Calculated properties

- BaZnAgSnGe in No. 44: HSE06 ΔEf -0.40 eV per atom
- ScPtPd2 intermetallic in No. 123: MACE-MPA-0 (machine-learned potential) (remark: without LO-TO splitting) ω_max(Γ) 205 cm-1
- Ca2InSbO6 in No. 12: PBEsol me* 0.38 mₑ
- Y2PtCuAl4 intermetallic in No. 38: PET-MAD-S 1.6 (machine-learned potential) (remark: without LO-TO splitting) ω_max(Γ) 361 cm-1
- Ge5C in No. 44: HSE06 V/N 18.7 Å^3/atom
- monoclinic arsenic triselenide in No. 14, +2.25% biaxial strain in the (010) plane, other dimensions held: r2SCAN+D3(BJ) lowest q = 0 optical phonon frequency ν_opt (minus sign if imaginary) 18.25 cm-1
- Ca4TaNbN6 (calcium tantalum niobium nitride) in No. 5: HSE06 computed min. direct gap 2.684 eV
- PdAg intermetallic in No. 187: optB88-vdW density of states N(E) averaged over approximately EF ± 0.2 eV 0.489 states/eV per atom, Fermi-surface average of vF 6.536 10⁵ m/s, unscreened plasma energy averaged over polarisation directions 6.225 eV, ħω_p,ab 6.401 eV, c-axis Drude plasma frequency 5.858 eV, ρ0λ averaged over transport directions 9.153 10⁻¹⁶ Ω m²
- GaAl2Sb3 (gallium aluminum antimonide) in No. 44: PBEsol computed min. direct gap 0.920 eV
- Pt3Au6ZnHg2 intermetallic in No. 35, +1% biaxial strain in the (100) plane: PBEsol density of states N(E) averaged over approximately EF ± 0.4 eV 0.324 states/eV per atom, strain energy 1.162 meV atom⁻¹, mean in-plane stress (negative in compression) 1.054 GPa
- ZrNb2TaS8 (zirconium niobium tantalum sulfide) in No. 156: vdW-DF-cx density of states N(E) averaged over approximately EF ± 0.4 eV 0.585 states/eV per atom
- YPt3P (yttrium platinum phosphide) in No. 99, -1% biaxial strain in the (001) plane: HSEsol V/N 16.6 Å^3/atom
- TlMgCuS2 (thallium magnesium copper sulfide) in No. 13, at 1.5 GPa: r²SCAN V/N 22.1 Å^3/atom
- Na2AsInTe4 in P2/m: r²SCAN computed min. direct gap 0.619 eV
- InB4N5 in No. 44, at 1.5 GPa: PBEsol V/N 7.3 Å^3/atom
- SnCdSe2 (tin cadmium selenide) in No. 115: vdW-DF-C09 (remark: without LO-TO splitting) ω_max(Γ) 188 cm-1
- Al4BiAsSb2 in R3m: HSE06 computed band gap Eg 0.63 eV
- cadmium oxide in No. 216, at 12 GPa: PBEsol (remark: without LO-TO splitting) ω_max(Γ) 405 cm-1 [measured: CdO (rocksalt, Fm-3m) at ambient pressure: highest zone-centre phonon = 262 cm⁻¹ (infrared measurements)]
- Y2C3N6 in No. 12, -3% biaxial strain in the (001) plane: PBEsol V/N 11.9 Å^3/atom
- InGa3P2Sb2 in R3m, +3% shear strain between [11-20] and [1-100]: HSE06 computed band gap Eg 0.00 eV
- In2STe2 in No. 109: DD-PBE0 computed min. direct gap 2.122 eV
- Be4ZrTi intermetallic in No. 71, +1% biaxial strain in the (001) plane: PBEsol density of states N(E) averaged over approximately EF ± 0.2 eV 0.564 states/eV per atom, strain energy 2.150 meV atom⁻¹, mean in-plane stress (negative in compression) 2.669 GPa
- NiMgGe (nickel magnesium germanide) in No. 129: HSE06 density of states N(E) averaged over approximately EF ± 0.2 eV 0.435 states/eV per atom
- orthorhombic AgCNS in No. 58, -2% biaxial strain in the (001) plane: M05-2X computed band gap Eg 6.02 eV [measured: AgCNS (C2/c): band gap = 3.4 eV (powder, nanostructure, diffuse reflectance)]